{"formula": "LaMnSiB3", "sg": "I4/mmm", "case": "(112) surface", "xc": "r2SCAN", "specific surface energy [J m-2]": 1.64}
{"formula": "RuCo₂Mg₃", "sg": "#164", "xc": "r2SCAN", "shear modulus G [GPa]": 48, "Young's modulus (Y) [GPa]": 121}
{"formula": "1T-VSe2", "sg": "P-3m1", "case": "double counting: fixed, bands: r2scan, kelvin: 600", "xc": "r2SCAN+DMFT at 600 K with a fixed double counting, paramagnetic", "energy gap from paramagnetic DMFT [eV]": 0.0, "largest PM-state long-lived site magnetic moment along one axis calculated with DMFT [μ_B]": 0.57, "maximum root-mean-square z component of the instantaneous local moment in DMFT [μ_B]": 1.88}
{"formula": "Rh₄MnY₂B₄", "sg": "#69", "case": "double counting: fixed, bands: r2scan, kelvin: 600", "xc": "r2SCAN+DMFT at 600 K with a fixed double counting, paramagnetic", "energy gap from paramagnetic DMFT [eV]": 0.0, "largest PM-state long-lived site magnetic moment along one axis calculated with DMFT [μ_B]": 1.13, "maximum root-mean-square z component of the instantaneous local moment in DMFT [μ_B]": 2.14}
{"formula": "SbO₂", "sg": "#5", "xc": "G0W0 with spin-orbit coupling", "calculated band-gap energy [eV]": 4.61, "experiment": "SbO2 (Pna21): band gap = 3.26 eV (powder, UV-vis absorption at room temperature)"}
{"formula": "CaS2", "sg": "Pa-3", "xc": "r2SCAN", "volume [Å³/atom]": 24.3}
{"formula": "Ba3Tc2O7", "sg": "I4/mmm", "case": "(001) surface", "xc": "r2SCAN", "specific surface energy [J m-2]": 0.46}
{"formula": "TiGa₂BaO₆", "sg": "#156", "xc": "r2SCAN", "volume [Å³/atom]": 11.9}